Calculated properties

## Ca4Fe9O17 in P1
r2SCAN+U+rVV10 results
max. atomic moment: 3.95 Bohr magnetons
magnetisation μ0M: 0.47 T
absolute DOS spin polarization at EF: 100 %
min(E_non-FM) − EFM: -99 meV per magnetic atom

## CePtSi2 in Cmcm
r²SCAN results
max. atomic moment: 0.87 Bohr magnetons
magnetisation μ0M: 0.00 T
absolute DOS spin polarization at EF: 0.00 %
min(E_non-FM) − EFM: -7 meV per magnetic atom
experiment: ordered moment 0.45 μB (for Ce, averaged over a spin-density wave, at 0.3 K, by neutron diffraction, on a polycrystal)

## Bi2MgMnO6 in P21/c
r²SCAN results
max. atomic moment: 2.47 Bohr magnetons
magnetisation μ0M: 0.00 T
min(E_non-FM) − EFM: -9 meV per magnetic atom

## AlCrMgS4 in Imma
r2SCAN+rVV10 results
max. atomic moment: 2.77 Bohr magnetons
magnetisation μ0M: 0.00 T
min(E_non-FM) − EFM: -7 meV per magnetic atom

## BaNd2CoO5 in Immm
r2SCAN+U results
remark: 4f moments left out
max. atomic moment: 2.47 Bohr magnetons
magnetisation μ0M: 0.00 T
min(E_non-FM) − EFM: -51 meV per magnetic atom
experiment: ordered moment 3.08 μB (for Co, 1.5 K, neutron powder diffraction)

## Li17O36RhTa18 in P-3m1
HSEsol results
remark: the magnetic order is undecided
max. atomic moment: 1.49 Bohr magnetons
magnetisation μ0M: 0.03 T

## O3Rb2V in Cmcm
r2SCAN+rVV10 results
remark: the magnetic order is undecided
max. atomic moment: 0.74 Bohr magnetons
magnetisation μ0M: 0.12 T
min(E_non-FM) − EFM: 0.0 meV per magnetic atom

## Pb15HfZr16O48 in Cm
r²SCAN results
max. atomic moment: 0.14 Bohr magnetons
magnetisation μ0M: 0.01 T
absolute DOS spin polarization at EF: 19 %

## hexagonal GaMnNi
r²SCAN results
max. atomic moment: 3.75 Bohr magnetons
magnetisation μ0M: 1.20 T
absolute DOS spin polarization at EF: 3 %
min(E_non-FM) − EFM: 76 meV per magnetic atom

## Cd7CrCs8F48In8 in P1
r²SCAN results
remark: the magnetic order is undecided
max. atomic moment: 3.04 Bohr magnetons
magnetisation μ0M: 0.04 T
min(E_non-FM) − EFM: 0.0 meV per magnetic atom

## F48Se7Ta in R-3
HSE06+D3 results
remark: the magnetic order is undecided
max. atomic moment: 0.17 Bohr magnetons
magnetisation μ0M: 0.01 T

## In2OY4 in P21/m
r²SCAN results
remark: the magnetic order is undecided
max. atomic moment: 0.04 Bohr magnetons
magnetisation μ0M: 0.02 T
absolute DOS spin polarization at EF: 32 %

## BiCr8F48Mo7 in R-3
r2SCAN+U results
remark: the magnetic order is undecided
max. atomic moment: 2.38 Bohr magnetons
magnetisation μ0M: 0.04 T
min(E_non-FM) − EFM: -8 meV per magnetic atom

## Ba3NSn in P63/mmc
r²SCAN results
max. atomic moment: 0.41 Bohr magnetons
magnetisation μ0M: 0.06 T
absolute DOS spin polarization at EF: 55 %
min(E_non-FM) − EFM: 8 meV per magnetic atom

## CoFe7 in Im-3m
r²SCAN results
max. atomic moment: 2.82 Bohr magnetons
magnetisation μ0M: 2.55 T
absolute DOS spin polarization at EF: 64 %
min(E_non-FM) − EFM: 181 meV per magnetic atom

## Li4Mn2O10Si3 in C2/c
r2SCAN+U results
max. atomic moment: 4.17 Bohr magnetons
magnetisation μ0M: 0.00 T
min(E_non-FM) − EFM: -2 meV per magnetic atom

## FeSn3Ge8Te12 in P1
r2SCAN+rVV10 results
max. atomic moment: 3.37 Bohr magnetons
magnetisation μ0M: 0.00 T
min(E_non-FM) − EFM: -3 meV per magnetic atom

## GdTe6Th in Amm2
r²SCAN results
max. atomic moment: 7.07 Bohr magnetons

## K2NiF4-type F4MnRb2
r2SCAN+U+rVV10 results
max. atomic moment: 4.23 Bohr magnetons
magnetisation μ0M: 0.00 T
min(E_non-FM) − EFM: -23 meV per magnetic atom

## Cd4CrSb16Sn8Zn3 in I-4
r2SCAN+rVV10 results
max. atomic moment: 3.62 Bohr magnetons
magnetisation μ0M: 0.04 T
absolute DOS spin polarization at EF: 100 %
min(E_non-FM) − EFM: 16 meV per magnetic atom

## Ni7S16V in R-3
r²SCAN results
remark: the magnetic order is undecided
max. atomic moment: 2.08 Bohr magnetons
magnetisation μ0M: 0.03 T
min(E_non-FM) − EFM: -119 meV per magnetic atom

## MoFeSi in Pnma
r²SCAN results
max. atomic moment: 2.43 Bohr magnetons
magnetisation μ0M: 0.00 T
absolute DOS spin polarization at EF: 0.00 %
min(E_non-FM) − EFM: -31 meV per magnetic atom

## Mn2NbS6 in R-3
r2SCAN+rVV10 results
remark: the magnetic order is undecided
max. atomic moment: 2.67 Bohr magnetons
magnetisation μ0M: 0.35 T
absolute DOS spin polarization at EF: 100 %
min(E_non-FM) − EFM: 1 meV per magnetic atom

## As8Fe3Pd in P2/m
r²SCAN results
max. atomic moment: 1.57 Bohr magnetons
magnetisation μ0M: 0.01 T
absolute DOS spin polarization at EF: 47 %

## Mg3Al4Mo(HPO4)4(PO4)4·8H2O in P1
PBE0 results
remark: the magnetic order is undecided
max. atomic moment: 1.18 Bohr magnetons
magnetisation μ0M: 0.03 T

## Ca23O32VZr4 in Cmmm
r2SCAN0 results
remark: the magnetic order is undecided
max. atomic moment: 2.39 Bohr magnetons
magnetisation μ0M: 0.04 T

## B2CCaRu2 in I4/mmm
r²SCAN results
max. atomic moment: 0.89 Bohr magnetons
magnetisation μ0M: 0.34 T
absolute DOS spin polarization at EF: 29 %
min(E_non-FM) − EFM: 12.8 meV per magnetic atom

## spinel MgMn2O4 in I41/amd
r2SCAN+U results
max. atomic moment: 3.33 Bohr magnetons
magnetisation μ0M: 0.00 T
min(E_non-FM) − EFM: -46 meV per magnetic atom
experiment: MgMn2O4 (phase not stated): saturation moment per atom 0.029 μB (4.2 K, approximate)

## Ni4Pd in Immm
r²SCAN results
max. atomic moment: 0.87 Bohr magnetons
magnetisation μ0M: 0.69 T
absolute DOS spin polarization at EF: 77 %
min(E_non-FM) − EFM: 26 meV per magnetic atom

## B4U in P4/mbm
r²SCAN results
max. atomic moment: 1.85 Bohr magnetons
magnetisation μ0M: 0.00 T
absolute DOS spin polarization at EF: 0.00 %
min(E_non-FM) − EFM: -47 meV per magnetic atom

## Ti2NbPd in Fm-3m
r2SCAN+rVV10 results
remark: the magnetic order is undecided
max. atomic moment: 0.10 Bohr magnetons
magnetisation μ0M: 0.03 T
absolute DOS spin polarization at EF: 13 %
min(E_non-FM) − EFM: 1 meV per magnetic atom

## CuFe2Ni9 in P4/mmm
r²SCAN results
max. atomic moment: 3.14 Bohr magnetons
magnetisation μ0M: 1.11 T
absolute DOS spin polarization at EF: 54 %
min(E_non-FM) − EFM: 13 meV per magnetic atom